PET-OMat-S (machine-learned potential) gives NbCo2 (space group P63/mmc) a mean atomic volume of 12.7 Å³/atom. Experimentally, NbCo2 (Fd-3m) has a volume of 12.95 Å³/atom (diffraction).
HSEsol gives the (11-20) face of rhombohedral In$_{3}$Al$_{2}$N$_{4}$As (space group R3m) (film 7.0 angstroms in thickness) a calculated minimum direct energy gap of 0.875 eV.
r²SCAN gives the (100) surface of SrLaAgSe3 (space group P21/m) (15.3 Å film) (remark: doubtful: it includes the strain energy of another functional's geometry) a surface formation energy of 0.72 J m-2.
optB88-vdW predicts that orthorhombic Y$_{4}$IrSi$_{7}$ (space group Cmmm) (near configuration) has a N(E) within ~0.4 eV of E$_{F}$ of 0.433 states/eV per atom.
SevenNet-l3i5 (machine-learned potential) gives Cs2K2CdAs2 (space group R-3m) a second-order elastic constant C$_{44}$ of 4.31 GPa, a maximum phonon frequency at Γ (simulation cell) of 247.7 1/cm, a Poisson's ratio (Voigt–Reuss–Hill average) of 0.328, a polycrystalline longitudinal elastic wave velocity v$_{l}$ of 2.467 km s⁻¹, a polycrystalline transverse sound velocity of 1.249 km s⁻¹ and a Debye temperature Θ$_{D}$ from the average sound velocity of 117.0 K.
r²SCAN predicts that a neutral Al-site vacancy (VAl) (site 1 of 3) in monoclinic Ga$_{3}$Al$_{3}$N$_{2}$P$_{4}$ (space group Pm) (periodic cell with 24 atoms) (remark: doubtful: the result may have an error that comes from the set-up or the analysis) has a mean outward NN displacement Δr around the defect of 0.314 Å.
GGA-PBEsol predicts that a neutral Se-site vacancy (VSe) (next to 3 Mo) in orthorhombic NbMoS$_{2}$Se$_{2}$ (space group Imm2) (periodic cell with 24 atoms) has a N(E) within ~0.4 eV of E$_{F}$ of 0.504 states/eV per atom.
HSE gives the (010) face of monoclinic Hg$_{2}$Zn$_{2}$STe$_{3}$ (space group Cm) (film 6.5 angstroms in thickness) a calculated electronic band gap of 2.17 eV.